Computed values

formula  symmetry  system  method  remark  result  measured
delafossite copper aluminum oxide  No. 166  under 16 GPa pressure  vdW-DF  -  volume 9.7 Å³/atom  CuAlO2 (R-3m) at ambient pressure: volume 10.04 Å³/atom (diffraction)
2H-tin disulfide  No. 164  -0.5% (0001) biaxial strain  PBEsol+D3(BJ)  -  mean electron mass 0.36 m_e  -
tetragonal TaCoCuAl  No. 99  -  DFT-PBEsol  -  density 10.54 g/cm³; mean distance to the nearest neighbour 2.503 Å; lattice constant a 2.809 Å; lattice constant c 6.596 Å; mean distance from the Ta site to its 13 nearest neighbours 2.763 Å  -
CsCl-type MgSc  -  -  DFT-PBEsol  -  bulk modulus 52 GPa  -
C15 ZrMo2  Fd-3m  at 10 GPa  DFT-PBEsol  -  density of states within about 0.2 eV of the Fermi level 0.525 states/eV per atom; Drude plasma energy (mean over directions) 5.358 eV; resistivity times mean free path, ρλ (mean over directions) 10.80 10⁻¹⁶ Ω m²  -
tetragonal ScAg2  No. 139  -  DFT-PBEsol  -  bulk modulus 104 GPa  -
trigonal SrGaGeH  No. 156  +2% (0001) biaxial strain  DFT-PBEsol  doubtful: the gap is so narrow that the bands may be crossed or inverted  calculated band gap 0.03 eV  -
rhombohedral aluminum carbide  No. 166  under 4 GPa pressure  AM05  -  volume 11.2 Å³/atom  Al4C3 (R-3m) at ambient pressure: volume 11.42 Å³/atom (diffraction)